First-principles data

TiCr3Si4 (R3) by GGA-PBEsol -> V/N 12.5 Å³/atom
GaAlSb2 (Cm), +2% biaxial strain in the (001) plane by GGA-PBE -> V/N 24.4 Å³/atom
Tl2Ni9Pr (R-3m) by GGA-PBE -> V/N 14.4 Å³/atom
RuO2 (I4_1/amd) by GGA-PBEsol -> V/N 11.8 Å³/atom [observed: RuO2 (P42/mnm): volume 10.45 Å³/atom (diffraction)]
BiIn (P4/mmm) by GGA-PBEsol -> V/N 28.6 Å³/atom [observed: BiIn (P4/nmm): volume 29.88 Å³/atom (diffraction)]
K2TiMoO6 (P4/mmm) by r²SCAN -> V/N 12.1 Å³/atom
Zn2SeTe (P3m1), +1% biaxial strain in the (0001) plane by Stillinger-Weber (force field) -> V/N 25.9 Å³/atom
In3GaN4 (Pm), +1% uniaxial strain along [010] by GFN1-xTB (tight binding) -> V/N 16.2 Å³/atom